First-principles data

HSE06 predicts that Sc3In2N5 in R-3m ((0001) biaxial strain, ε = -1.5%) has a calculated bandgap of 2.22 eV.

PBE predicts that VCuO2 in P6_3/mmc (at 3 GPa) has a net spin moment of 0.50 μB per atom.

PBE gives GaAgTe2 in P-42_1m a calculated bandgap of 0.00 eV. Measurements on GaAgTe2 (I-42d) find a band gap of 1.32 eV.

PBEsol gives full-Heusler MnCo2Ga a density of 8.905 g cm⁻³, a mean nearest-neighbour (NN) spacing of 2.449 Å, a unit-cell parameter a of 5.656 Å and a ⟨dNN⟩ (Ga site, 8-fold coordination) of 2.449 Å. Experimentally, it has a = 5.77 Å (L21, 298 K).

GLLB-SC predicts that CdZn5S6 in P3m1 (+3% biaxial strain in the (0001) plane) has a directional harmonic mean hole mass ⟨1/mh*⟩⁻¹ of 0.540 m₀.

PBEsol gives ZrO2 in P42/nmc (-0.5% uniaxial strain along [001]) a cell volume per atom of 11.1 Å³/atom. In experiments on unstrained ZrO2 (P42/nmc), the volume is 11.16 Å³/atom (diffraction).

PBEsol predicts that alpha-Si3N4 in P31c (-3.6% biaxial strain in the (0001) plane) has a strain perpendicular to the (0001) plane of 2.358 %.

PBE gives Li6Hf2O7 in C2/c (+1.2% uniaxial strain parallel to [100]) a d_max from Hf to its first coordination shell of 2.146 Å and a mean lateral strain ε_lat of -0.271 %.

PW91+SOC gives AuGe2 in Fm-3m a cell volume per atom of 21.0 Å³/atom.

PBE predicts that SnSiO4 in P2_1 has a me* of 0.59 m₀.

MACE-MPA-0 (machine-learned potential) gives LiAsO3 (lithium metaarsenate) in R-3c a K0 of 32 GPa.

GLLB-SC gives In2AlP3 in P3m1 (+1.6% uniaxial strain parallel to [0001]) a me* of 0.12 m₀.